[hybrid DFT (HSE06)] ordered In₀.₅Ga₀.₅Se [P3m1], atomically thin sheet, 2 layers (remark: doubtful): E_vac − E_CBM = 4.33 eV
[PBE+D3(BJ)] Sb₂SSeTe [Pm], atomically thin sheet, 2 layers: CBM effective mass = 0.13 m₀
[rev-vdW-DF2] BiPdHf [I4mm], (110) surface, 14.3 Å film: electronic DOS in a window of about ±0.2 eV centered on the Fermi energy = 0.671 states/eV per atom
[DFT-PBE] Si4CGe3 [Cm]: electronic DOS in a window of about ±0.2 eV centered on the Fermi energy = 0.083 states/eV per atom
[DFT (LDA)] NaCl-type ZnS: unit-cell parameter a = 4.967 Å, calculated density = 5.283 g cm⁻³, mean nearest-neighbour (NN) spacing = 2.483 Å, average distance between Zn and its 6 nearest neighbours = 2.483 Å [expt.: ZnS (phase not stated): density 4.04 g/cm³]
[PET-OMat-S (machine-learned potential)] ZrGeSi [Fdd2], (010) surface, 9.1 Å film: E_surf = 1.41 J/m²
[DFT-PBE] AlCoRhTi [P4mm], (110) surface, 8.5 Å film (remark: doubtful: it includes the strain energy of another functional's geometry): E_surf = 1.63 J/m²
[DFT-PBEsol] VZr₄C₅ [R-3m], substitutional B impurity at the C site (site 2 of 3), 20% B: electronic DOS in a window of about ±0.4 eV centered on the Fermi energy = 0.343 states/eV per atom
[HSE06@PBE] hexagonal CdCsBr₃, (10-10) surface, 13.2 Å film: calculated lowest direct bandgap = 4.170 eV [expt.: bulk CdCsBr3 (P63/mmc): optical gap 4.1 eV (experimental value quoted from earlier work)]
[DFT-PBEsol] Ga4As3P [P-43m], S substituting for P, 1 in 4: calculated widest DOS gap near the Fermi level E_F = 0.544 eV, calculated E_LUMO − E_HOMO = 0.000 eV [expt.: Ga4As3P (alloy, F-43m): band gap 1.72 eV (film, photoluminescence)]
[PET-MAD-S 1.6 (machine-learned potential)] ordered Cd₀.₅Hg₀.₅Te [P3m1], (11-20) surface, 4.6 Å film: E_surf = 0.19 J/m²
[PET-OMat-S (machine-learned potential)] TiNbO4 [Cmmm], (100) surface, 6.6 Å film: E_surf = 0.46 J/m²
[PBE+D3] CuSi2P3 [P3m1], Ge substituting for P (next to 4 Si), 1 in 12 (remark: doubtful: it includes the strain energy of another functional's geometry): ΔE_sub = -0.13 eV
[DFT (r2SCAN)] MgGaInO₄ [R3m], (11-20) surface, 5.0 Å film: calculated lowest direct bandgap = 2.101 eV
[PBE+D3] In2NP [P3m1], (11-20) surface, 5.8 Å film (remark: doubtful: it includes the strain energy of another functional's geometry): E_surf = 0.73 J/m²
[DFT-PBEsol] MnP-type NiSi [Pnma]: electronic DOS in a window of about ±0.2 eV centered on the Fermi energy = 0.257 states/eV per atom
[PBE0@PBE] Sb2SeTe2 [R3m], sheet, 2 layers: calculated energy band gap = 1.05 eV [expt.: bulk Sb2SeTe2 (alloy, R-3m): band gap 0.24 eV (300 K, infrared transmission)]
[DFT (LDA)] Ti2SiGe [P2/m]: electronic DOS in a window of about ±0.4 eV centered on the Fermi energy = 0.659 states/eV per atom
[DFT (r2SCAN)] rosiaite-type PbSb₂O₆, neutral O vacancy, 27-atom cell, from the pure elements: formation enthalpy = 3.72 eV
[PBE+D3(BJ)] GaIn₃TeSe₃ [P3m1], substitutional Sb impurity at the Te site, 1 in 4: unit-cell parameter a = 4.001 Å, c lattice constant = 16.91 Å, average distance from the dopant site to its 3 nearest neighbors = 2.840 Å, volume change per atom = -1.020 %
[DFT-PBEsol] ZrAl2Ru3 [P-3m1]: transverse sound velocity v_t of the polycrystalline aggregate = 3.344 km/s, θ_D^el = 456.5 K
[PBE0@PBE] Al₂Ga₂SiO₈ [C2/m]: calculated widest DOS gap near the Fermi level E_F = 6.227 eV, calculated E_LUMO − E_HOMO = 6.227 eV
[DFT-PBE] WGeSi, (100)-oriented film, about 8 Å thick, with Ti for the outermost Ge: mean nearest-neighbour (NN) spacing = 2.603 Å, out-of-plane distance between the outermost atoms = 6.743 Å, first-neighbor distance from a substitutional site to the film's host atoms = 2.662 Å
[PW91] ordered CdSe₀.₂₅Te₀.₇₅ [R3m], substitutional vanadium impurity at the Cd site (site 1 of 4), 6.25% V: net spin magnetisation per cell = 2.904 μ_B, maximum spin magnetic moment on a single atom = 2.620 μ_B